compound, symmetry, measured, theory, result
ScInSi2O7, "C2, No. 5", -, SevenNet-0 (machine-learned potential), G_H 60.95 GPa; Hill-averaged Young's modulus 161.1 GPa; highest Γ-point phonon frequency of the simulation cell 1106 cm⁻¹; In2Si2O7–Sc2Si2O7 mixing energy (C2/m endmembers as reference) 2.853 meV atom⁻¹
TaNb3Ru4, "Cmmm, No. 65", -, PET-MAD-S 1.6 (machine-learned potential), G_H 65.28 GPa; Hill-averaged Young's modulus 177.1 GPa
InGaSbP, "R3m, No. 160", -, SevenNet-l3i5 (machine-learned potential), G_H 24.92 GPa; Hill-averaged Young's modulus 62.95 GPa; elastic stiffness c11 77.77 GPa; elastic stiffness c12 25.84 GPa; elastic stiffness c13 24.69 GPa; elastic stiffness c33 93.04 GPa
AgCu2Al3, "C2, No. 5", -, EAM (force field), G_H 36.96 GPa; Hill-averaged Young's modulus 100.4 GPa; ν (Hill average) 0.358; v_L (polycrystal) 5.414 km s⁻¹; isotropic aggregate V_S 2.547 km s⁻¹; Debye characteristic temperature from elastic data 343.5 K
Hf3AlC, "Cmcm, No. 63", -, PET-OMAD-S (machine-learned potential), G_H 80.03 GPa; Hill-averaged Young's modulus 199.0 GPa; highest Γ-point phonon frequency of the simulation cell 580.2 cm⁻¹; ν (Hill average) 0.243; v_L (polycrystal) 4.588 km s⁻¹; isotropic aggregate V_S 2.674 km s⁻¹
ZrGe2Si3O12, "P1, No. 1", -, MACE-MPA-0+D3(BJ) (machine-learned potential), G_H 23.80 GPa; Hill-averaged Young's modulus 58.60 GPa; highest Γ-point phonon frequency of the simulation cell 1054 cm⁻¹; ν (Hill average) 0.231; v_L (polycrystal) 4.399 km s⁻¹; isotropic aggregate V_S 2.602 km s⁻¹
Sn3SiSSe7, "P1, No. 1", -, PET-MAD-S 1.6 (machine-learned potential), G_H 10.67 GPa; Hill-averaged Young's modulus 26.57 GPa; highest Γ-point phonon frequency of the simulation cell 426.4 cm⁻¹; Sn4SSe7–Si4SSe7 mixing energy (C2 endmembers as reference) 0.496 meV atom⁻¹; ν (Hill average) 0.245; v_L (polycrystal) 2.656 km s⁻¹
Mg3Zn2O5, "C2/m, No. 12", -, SevenNet-l3i5 (machine-learned potential), G_H 82.18 GPa; Hill-averaged Young's modulus 209.8 GPa
Zn3CdO4, "Pm-3m, No. 221", -, MACE-MPA-0 (machine-learned potential), G_H 52.69 GPa; Hill-averaged Young's modulus 141.9 GPa; highest Γ-point phonon frequency of the simulation cell 507.5 cm⁻¹; ν (Hill average) 0.347; v_L (polycrystal) 5.700 km s⁻¹; isotropic aggregate V_S 2.760 km s⁻¹
PdNiAg2, "Pmmm, No. 47", -, PET-OMat-S (machine-learned potential), G_H 37.95 GPa; Hill-averaged Young's modulus 103.5 GPa; ν (Hill average) 0.364; v_L (polycrystal) 4.155 km s⁻¹; isotropic aggregate V_S 1.919 km s⁻¹; Debye characteristic temperature from elastic data 259.0 K
Pd5Au3, I4/mmm, -, EAM (force field), G_H 39.17 GPa; Hill-averaged Young's modulus 109.5 GPa; highest Γ-point phonon frequency of the simulation cell 189.9 cm⁻¹; enthalpy of mixing ΔH_mix with respect to pure Fm-3m gold and Fm-3m palladium -33.99 meV atom⁻¹; ν (Hill average) 0.398; v_L (polycrystal) 3.930 km s⁻¹
face-centered cubic palladium, -, "shear modulus = 43 GPa (polycrystal, 298 K, coarse-grained, ultrasonic), Young's modulus = 112 GPa (in tension), C11 = 222.13 GPa (single crystal, 293 K, ultrasonic), C12 = 176.1 GPa (fcc, 0 K), C44 = 72 GPa (fcc, 300 K), Poisson's ratio = 0.375", EAM (force field), G_H 49.38 GPa; Hill-averaged Young's modulus 136.6 GPa; elastic stiffness c11 232.8 GPa; elastic stiffness c12 175.7 GPa; elastic stiffness c44 71.29 GPa; ν (Hill average) 0.383
Cs2PbSnI5Br, Pmmm, -, SevenNet-l3i5 (machine-learned potential), G_H 6.60 GPa; Hill-averaged Young's modulus 17.72 GPa; highest Γ-point phonon frequency of the simulation cell 114.2 cm⁻¹
CsLaNF, "R3m, No. 160", -, PET-MAD-S 1.6+D3(BJ) (machine-learned potential), G_H 25.84 GPa; Hill-averaged Young's modulus 66.70 GPa; elastic stiffness c11 109.8 GPa; elastic stiffness c12 40.40 GPa; elastic stiffness c13 29.49 GPa; elastic stiffness c33 72.27 GPa
Ru2GeSi, "P21, No. 4", -, PET-OMat-S (machine-learned potential), G_H 78.10 GPa; Hill-averaged Young's modulus 204.5 GPa; ν (Hill average) 0.309; v_L (polycrystal) 5.602 km s⁻¹; isotropic aggregate V_S 2.944 km s⁻¹; Debye characteristic temperature from elastic data 407.1 K
CdZnCl4, C2/m, -, PET-OMAD-S+D3(BJ) (machine-learned potential), G_H 13.78 GPa; Hill-averaged Young's modulus 35.54 GPa
MgZn5O6, "P31m, No. 157", -, MACE-MPA-0 (machine-learned potential), G_H 40.59 GPa; Hill-averaged Young's modulus 110.2 GPa; highest Γ-point phonon frequency of the simulation cell 506.2 cm⁻¹; ZnO–MgO mixing energy (P63mc endmembers as reference) -3.189 meV atom⁻¹; ν (Hill average) 0.358; v_L (polycrystal) 6.051 km s⁻¹
SnTiO4, Pmmm, -, r²SCAN, G_H 107.8 GPa; Hill-averaged Young's modulus 278.2 GPa
In2CuIrSn2, "R-3m, No. 166", -, MACE-MPA-0 (machine-learned potential), G_H 21.75 GPa; Hill-averaged Young's modulus 58.79 GPa; elastic stiffness c11 99.70 GPa; elastic stiffness c12 53.30 GPa; elastic stiffness c13 49.72 GPa; elastic stiffness c33 89.98 GPa
BiSbCr2O6, "R3, No. 146", -, MACE-MPA-0 (machine-learned potential), G_H 26.39 GPa; Hill-averaged Young's modulus 74.51 GPa; highest Γ-point phonon frequency of the simulation cell 510.2 cm⁻¹; ν (Hill average) 0.412; v_L (polycrystal) 5.112 km s⁻¹; isotropic aggregate V_S 1.980 km s⁻¹
K4PtNi, "R-3m, No. 166", -, PET-OMat-S (machine-learned potential), G_H 4.31 GPa; Hill-averaged Young's modulus 11.47 GPa; elastic stiffness c11 16.82 GPa; elastic stiffness c12 8.78 GPa; elastic stiffness c13 8.91 GPa; elastic stiffness c33 15.69 GPa
Zn3CdS4, "P-43m, No. 215", -, PBEsol+D3(BJ), G_H 26.43 GPa; Hill-averaged Young's modulus 71.43 GPa; ZnS–CdS mixing energy (F-43m endmembers as reference) 13.97 meV atom⁻¹; ν (Hill average) 0.351; v_L (polycrystal) 5.078 km s⁻¹; isotropic aggregate V_S 2.430 km s⁻¹
HgZnS2, P3m1, -, PET-MAD-S 1.6 (machine-learned potential), G_H 20.14 GPa; Hill-averaged Young's modulus 54.58 GPa; elastic stiffness c11 85.34 GPa; elastic stiffness c12 48.03 GPa; elastic stiffness c13 45.22 GPa; elastic stiffness c33 121.2 GPa
In2TeSe, R3m, -, MACE-MPA-0+D3(BJ) (machine-learned potential), G_H 12.59 GPa; Hill-averaged Young's modulus 31.78 GPa; elastic stiffness c11 51.28 GPa; elastic stiffness c12 18.26 GPa; elastic stiffness c13 11.28 GPa; elastic stiffness c33 27.78 GPa
AuCuIn8, C222, -, PET-MAD-S 1.6 (machine-learned potential), G_H 9.83 GPa; Hill-averaged Young's modulus 27.77 GPa; ν (Hill average) 0.413; v_L (polycrystal) 2.833 km s⁻¹; isotropic aggregate V_S 1.092 km s⁻¹; Debye characteristic temperature from elastic data 128.3 K
AuCu3Sn4, C2/m, -, PET-OMat-S (machine-learned potential), G_H 30.60 GPa; Hill-averaged Young's modulus 80.96 GPa
Fe3Ni4, "C2/m, No. 12", -, SevenNet-0 (machine-learned potential), G_H 39.36 GPa; Hill-averaged Young's modulus 101.3 GPa; ν (Hill average) 0.287; v_L (polycrystal) 3.902 km s⁻¹; isotropic aggregate V_S 2.132 km s⁻¹; Debye characteristic temperature from elastic data 318.1 K
Li2FeNiO4, "I-4m2, No. 119", -, PET-OMat-S (machine-learned potential), G_H 71.28 GPa; Hill-averaged Young's modulus 177.8 GPa; elastic stiffness c11 221.4 GPa; elastic stiffness c12 80.20 GPa; elastic stiffness c13 87.23 GPa; elastic stiffness c33 133.4 GPa
Hf4TeSe6S, "P3m1, No. 156", -, MACE-MPA-0+D3(BJ) (machine-learned potential), G_H 24.03 GPa; Hill-averaged Young's modulus 55.57 GPa; highest Γ-point phonon frequency of the simulation cell 289.7 cm⁻¹; ν (Hill average) 0.156
rock-salt lead(II) telluride, "Fm-3m, No. 225", "shear modulus = 22.6 GPa, Young's modulus = 56 GPa (cubic, polycrystal, 293 K), C11 = 108 GPa (303.2 K, measured by Houston et al.), C12 = 7.7 GPa (altaite, 298 K), C44 = 13.43 GPa (single crystal, 303.2 K), Poisson's ratio = 0.256 (isotropic average of measured elastic constants)", r²SCAN, G_H 26.57 GPa; Hill-averaged Young's modulus 66.22 GPa; elastic stiffness c11 117.1 GPa; elastic stiffness c12 6.63 GPa; elastic stiffness c44 15.49 GPa; ν (Hill average) 0.246
Hf3ZrO8, "P1, No. 1", -, SevenNet-0 (machine-learned potential), G_H 87.09 GPa; Hill-averaged Young's modulus 222.6 GPa; highest Γ-point phonon frequency of the simulation cell 703.8 cm⁻¹; HfO2–ZrO2 mixing energy (P21/c endmembers as reference) -0.477 meV atom⁻¹; ν (Hill average) 0.278; v_L (polycrystal) 5.648 km s⁻¹
MgHfRe2Fe2, "Pm, No. 6", -, MACE-MPA-0 (machine-learned potential), G_H 68.19 GPa; Hill-averaged Young's modulus 179.8 GPa; ν (Hill average) 0.319; v_L (polycrystal) 4.569 km s⁻¹; isotropic aggregate V_S 2.358 km s⁻¹; Debye characteristic temperature from elastic data 315.2 K